EuAg2 (Imma): calculated and measured properties

Volume
- calculated, r2SCAN: 24.22 Å³/atom
- measured: 24.68 Å³/atom (diffraction)
- measured: 24.21 Å³/atom (diffraction)